Computed values

formula; space group; system; method; volume per atom [Å^3/atom]; observed
ZrY2GeSe6; Fdd2; NSP calculation; r2SCAN+rVV10; 27; -
Bi2SiS5; P-1; -; HSE06+D3; 24; -
NbLaO3; Pma2; -; DFT-r2SCAN; 14; -
BiMoO4; Pna21; -; r2SCAN+U; 14; -
Ag4Mg; I4/m; -; r2SCAN+rVV10; 17; -
Bi2Te3; C2/m; -; r2SCAN+rVV10; 35; Bi2Te3 (R-3m): volume 33.87 Å³/atom (diffraction)
Mo2N; Pmmn; -; DFT-r2SCAN; 12; Mo2N (I41/amd): volume 11.76 Å³/atom (diffraction)
In2AuZr2; I41/amd; -; DFT-r2SCAN; 23; -
CaAs2Se4; P21/c; -; DFT-r2SCAN; 28; -
ordered CuSe0.2S0.8; P-3m1; -; r2SCAN+rVV10; 17; -
ZnCoPF; P21/c; -; r2SCAN+rVV10; 12; -
CuRh2Mo; P63/mmc; -; DFT-r2SCAN; 14; -